Computed values

| formula | symmetry | system | method | remark | mean atomic volume [Å^3/atom] | experimental value |
|---|---|---|---|---|---|---|
| Ti2ZrMoSe8 | P2/m, no. 10 | - | r2SCAN+rVV10 | doubtful | 22.9 | - |
| RuCo3 | P-6m2, no. 187 | - | PBEsol | - | 11.2 | - |
| B2 ruthenium aluminide | - | -0.8% biaxial strain in the (110) plane | LAK | - | 13.4 | unstrained RuAl (Pm-3m): volume 13.39 Å³/atom (diffraction) |
| Fe2TlS2 | I4/mmm, no. 139 | - | AM05 | - | 16.9 | - |
| PtCu3 | Pm-3m | - | MACE-MPA-0 (machine-learned potential) | - | 13.0 | - |
| ordered Cd0.25Hg0.75S | R3m, no. 160 | +2.4% uniaxial strain along [1-100] | PBEsol+D3(BJ) | - | 24.9 | - |
| C14H26NiO6 | P-1, no. 2 | - | r2SCAN+rVV10 | - | 8.1 | volume 8.66 Å³/atom (293 K, diffraction) |
| InGa6N7 | R3m, no. 160 | - | r2SCAN | - | 12.0 | - |
| CH3N3O2Se | P-1, no. 2 | at 8 GPa | rVV10 | - | 9.4 | - |
| Li2CdSiS2Se2 | Cc | - | SevenNet-l3i5 (machine-learned potential) | - | 22.9 | - |
| Pb3STe2 | P-3m1, no. 164 | - | PBEsol | - | 30.6 | - |
| Rb2KAg3Sb2 | R-3m, no. 166 | - | PBEsol | - | 32.0 | - |